Crystal & Symmetry & Case & Theory & Remark & Cell volume per atom [A^3/atom] & expt. \\
\hline
La3Y3Bi3Te2Se & Cm & at 4 GPa & PET-MAD-S 1.6 (machine-learned potential) & - & 29.9 & - \\
BGaP$_{2}$ & #115 & - & PET-OMAD-S (machine-learned potential) & - & 15.4 & - \\
BaMn2PbGe & Cmcm & - & MACE-MPA-0 (machine-learned potential) & not the ground state & 24.7 & - \\
GePt$_{6}$Si & #121 & - & PBEsol & - & 14.8 & - \\
GeO$_{7}$Sc$_{2}$Si & #8 & (001) plane strained biaxially by -2.25% & r2SCAN & - & 11.7 & - \\
LiRhS$_{2}$ & #164 & - & PBEsol & - & 15.3 & - \\
S$_{3}$TeW$_{2}$ & #44 & - & r²SCAN+rVV10 & - & 20.3 & - \\
Pb3O4 & Pbam & -0.75% biaxial strain in the (100) plane & r2SCAN & - & 16.9 & unstrained Pb3O4 (P42/mbc): volume 18.20 Å³/atom (293 K, diffraction) \\
CuMgPtZn$_{3}$ & #38 & - & HSEsol & - & 15.3 & - \\
Cd$_{4}$HgSSe$_{4}$ & #160 & - & Stillinger-Weber (force field) & - & 27.2 & - \\
cubic cesium potassium antimonide & - & - & PBEsol & - & 38.9 & - \\
CuHfMnRh & #216 & - & HSE06 & - & 15.9 & - \\
AlHfIrMg & #216 & - & MS0 & - & 16.4 & - \\
Ca2RuIrGaSi & Pmm2 & - & r2SCAN & - & 20.6 & - \\
CaGeO$_{8}$SiSr$_{3}$ & #5 & - & PBEsol & - & 14.9 & - \\
IrLaSr$_{2}$Y & #123 & - & PBEsol & - & 37.2 & - \\